Simulation summary

We ran PET-OMat-S (machine-learned potential) on InLa2MgN (P4/mmm) (remark: without LO-TO splitting) and found that its highest Γ-point phonon frequency is 303 cm⁻¹.

When Sc4S (R-3m) (0.5 GPa) is calculated with HSE06 (remark: without LO-TO splitting), the highest Γ-point phonon frequency is 343 cm⁻¹.

We ran PET-OMAD-S (machine-learned potential) on Ti6Al3CN2 (C2/m) (remark: without LO-TO splitting) and found that its highest Γ-point phonon frequency is 698 cm⁻¹.

When ZnAsS3 (C2/m) ((001) biaxial strain, ε = +0.5%) is calculated with HSE06+D3 (remark: without LO-TO splitting), the highest Γ-point phonon frequency is 441 cm⁻¹.

We ran MACE-MPA-0 (machine-learned potential) on AuPtTi (I4mm) (remark: without LO-TO splitting) and found that its highest Γ-point phonon frequency is 216 cm⁻¹.

We ran PBEsol on B2Se3 (Cmc21) (remark: without LO-TO splitting) and found that its highest Γ-point phonon frequency is 630 cm⁻¹.

When unstrained InSe (gamma (layered), R3m) is measured, the highest zone-centre phonon is 227 cm⁻¹ (Raman). We ran PBEsol on NaCl-type InSe ((001) biaxial strain, ε = +0.75%) (remark: doubtful: the k-mesh, or the interpolation on it, may be too coarse; without LO-TO splitting) and found that its highest Γ-point phonon frequency is 109 cm⁻¹.

We ran PET-MAD-S 1.6 (machine-learned potential) on AlB3As4 (R3m) (remark: without LO-TO splitting) and found that its highest Γ-point phonon frequency is 671 cm⁻¹.

When Ge4SSeTe2 (R3m) (6 GPa) is calculated with PET-MAD-S 1.6 (machine-learned potential) (remark: without LO-TO splitting), the highest Γ-point phonon frequency is 243 cm⁻¹.

We ran r2SCAN on NbFeF6 (Fm-3m) ((001) biaxial strain, ε = +1%) (remark: doubtful: the run may have ended in a false, metastable or unconverged electronic or spin state; without LO-TO splitting) and found that its highest Γ-point phonon frequency is 572 cm⁻¹.

When B1 MgSe ([110]–[001] shear strain: +3.6%) is calculated with HSE06 (remark: without LO-TO splitting), the highest Γ-point phonon frequency is 182 cm⁻¹.

When AuNbTi (P4/nmm) (uniaxial strain ∥ [100]: +0.8%) is calculated with MACE-MPA-0 (machine-learned potential) (remark: without LO-TO splitting), the highest Γ-point phonon frequency is 227 cm⁻¹.

When TaBa2NaO5 (Immm) is calculated with PBEsol (remark: without LO-TO splitting), the highest Γ-point phonon frequency is 679 cm⁻¹.

When CuAgNa2Se2 (P-6m2) is calculated with HSE06 (remark: without LO-TO splitting), the highest Γ-point phonon frequency is 201 cm⁻¹.

When AgCuPS4 (I-4) (-1.5% biaxial strain in the (001) plane) is calculated with PET-OMAD-S (machine-learned potential) (remark: without LO-TO splitting), the highest Γ-point phonon frequency is 514 cm⁻¹.

When Zn4BeSe4Te (Imm2) is calculated with PBEsol (remark: without LO-TO splitting), the highest Γ-point phonon frequency is 487 cm⁻¹.